First-principles data

crystal & space group & system & method & remark & result & experiment \\
\hline
Cd2Sn2ZnSe5 & R3m, #160 & under an applied pressure of 4.5 GPa & DFT-PBEsol & - & V/N 21.7 Å³ per atom & - \\
Pb4Ga4GeS12 & P-42_1c, #114 & - & PET-OMAD-S (machine-learned potential) & - & lowest optical-branch frequency at the BZ center (negative for an imaginary mode) 27.84 cm-1 & - \\
V3W6Mo2 & C2/m, #12 & - & DFT-PBEsol & - & V/N 14.9 Å³ per atom & - \\
Co3Ni4 & R3, #146 & shear strain of +3% between the [1-100] and [0001] directions & DFT-PBEsol & - & net magnetic moment μ 1.04 μB per atom & - \\
orthorhombic AgCNS & - & -1% uniaxial strain parallel to [001] & DFT-PBEsol & - & V/N 19.5 Å³ per atom & unstrained AgCNS (Pnnm): volume = 20.16 Å³/atom (diffraction) \\
BaRhAsO6 & P-31c, #163 & - & DFT-PBEsol & - & heat of formation -1.58 eV per atom & - \\
SrPb2Te3 & P-3m1, #164 & - & DFT (r2SCAN) & - & heat of formation -1.00 eV per atom & - \\
CrFe4Rh & F-43m, #216 & (001) biaxial strain, ε∥ = +2.25%, ε⊥ = 0 & DFT (r2SCAN) & - & net magnetic moment μ 2.57 μB per atom & - \\
MgZnLa2In2 & C2/m & - & DFT (r2SCAN) & - & cell parameter a 6.402 angstrom; b-axis length 16.23 angstrom; lattice constant c 4.412 angstrom; D_calc 5.971 g/cc; average nearest-neighbour interatomic distance 3.050 angstrom & - \\
CoNi12Cu3 & P4/mmm, #123 & - & DFT (LDA) & doubtful: it includes the strain energy of another functional's geometry & heat of formation 0.04 eV per atom & - \\
Ru4Ni5 & I4/mmm, #139 & lattice fixed to that of Ru4Ir5 & DFT (r2SCAN) & - & average nearest-neighbour interatomic distance 2.652 angstrom; ⟨d⟩ from the Ni site to its 12 NNs 2.708 angstrom & - \\
BiInF6 & R-3, #148 & - & DFT-PBEsol & doubtful: it relaxed to a cell whose proportions differ from the given one's by over 8% & lowest optical-branch frequency at the BZ center (negative for an imaginary mode) 79.39 cm-1 & - \\